Computed values

| formula | symmetry | functional | E$_{form}$ [eV/atom] | expt. |
|---|---|---|---|---|
| orthorhombic Sc$_3$BO$_6$ | Pnma | r2SCANh | -3.6 | - |
| monoclinic Hf$_5$Nb$_{13}$Sn$_8$C$_{12}$ (hafnium niobium tin carbide) | P2/m | r²SCAN | -0.6 | - |
| D03 Co$_3$Fe | - | r²SCAN | -0.1 | - |
| orthorhombic NiPSe | Pbcn | r²SCAN | -0.4 | - |
| monoclinic BeThN$_2$ (beryllium thorium nitride) | P2$_1$ | r2SCANh | -1.6 | - |
| trigonal Ir-Cu-Ga compound Ir$_4$Cu$_2$Ga$_9$ | P31m | r²SCAN | -0.4 | - |
| trigonal BiSiBO$_5$ | P3$_1$ | r²SCAN | -2.3 | - |
| tetragonal Pb$_{29}$TeSe$_{30}$ | P4/m | HSEsol | -0.6 | - |
| HfTi2TaAu2N2 | P21/m | r²SCAN | -1.1 | - |
| CaAuC4 | P6/mmm, No. 191 | r²SCAN | -0.2 | - |
| tetragonal Zn$_4$Ni$_9$NbLi$_2$Sb$_2$ | I4/mmm | r²SCAN | -0.3 | - |
| CrZr15O6N18 | R3 | r²SCAN | -2.1 | - |
| tetragonal Na$_2$CaMn$_2$GeV$_2$O$_{12}$ | I4$_1$/acd | r²SCAN | -2.4 | - |
| rhombohedral SRO | R$\bar{3}$ | r²SCAN | -1.9 | - |
| orthorhombic silver molybdate | Fddd | r²SCAN | -1.3 | Ag2MoO4 (Fd-3m): formation enthalpy = -206.6 kcal/mol, or -1.28 eV/atom (298 K) |
| rhombohedral MgIn$_4$Te$_4$ (magnesium indium telluride) | R$\bar{3}$m | r2SCAN+rVV10 | -0.4 | - |
| monoclinic trichlorosulfonium tetrachloroaluminate | Pc | r2SCAN+rVV10 | -1.0 | - |
| TiCu6Ga6 | Immm | r²SCAN | -0.2 | - |
| hexagonal Al$_4$SiC$_4$ | P6$_3$mc | r2SCAN+rVV10 | -0.2 | - |
| rhombohedral Al$_3$MoO$_6$ (aluminum molybdenum oxide) | R$\bar{3}$ | r2SCAN+U | -3.0 | - |
| tetragonal niobium dioxide bromide | P4/n | r²SCAN | -2.3 | - |
| BaScZr2N4 | R-3m | r²SCAN | -1.8 | - |
| Ba2AlTaO6 | Fm-3m | HSE | -3.1 | - |
| trigonal Al$_2$Ga$_2$Zn$_2$Au$_3$Pd$_3$ | P$\bar{3}$m1 | revTPSS | -0.5 | - |
| trigonal La$_2$AsF$_2$ | P$\bar{3}$m1 | r²SCAN | -3.1 | - |
| LiHf2N3 | C2/m | r²SCAN | -1.7 | - |
| pyrite-type MgSe$_2$ | - | r²SCAN | -1.0 | - |
| tetragonal CaCdCo$_6$F$_{16}$ (calcium cadmium cobalt fluoride) | I422 | r2SCAN+U | -2.6 | - |
| ThPd3 | Pm-3m | r²SCAN | -0.9 | ThPd3 (P63/mmc): formation enthalpy = -344.4 kJ/mol (high-temperature direct synthesis calorimetry) |
| trigonal ZrSeS | P$\bar{3}$1m | r2SCAN+rVV10 | -1.7 | - |
| tetragonal ordered Na$_{1.5}$Li$_{1.5}$Sb | P$\bar{4}$m2 | r2SCAN+rVV10 | -0.6 | - |
| tetragonal Fe$_3$CrO$_6$ (iron chromium oxide) | I$\bar{4}$m2 | r2SCAN+U | -1.8 | - |